DFT results

Q: What does DFT-r2SCAN give for GaNb4Se8 (space group R3m)?
A: The mean atomic volume is 22.3 Å³/atom.
Experimentally, GaNb4Se8 (F-43m) has a volume of 21.76 Å³/atom (diffraction).

Task: estimate the r²SCAN+U result for V3(PO4)2 (space group P21/c).
Answer: mean atomic volume 11.6 Å³/atom

Q: What does DFT-r2SCAN give for orthorhombic CoP?
A: The mean atomic volume is 11.3 Å³/atom.
When it is measured, the volume is 11.66 Å³/atom (diffraction).

Q: What does DFT-r2SCAN give for AlGaBe$_{3}$Si$_{6}$O$_{18}$ (space group P-31c)?
A: The mean atomic volume is 11.8 Å³/atom.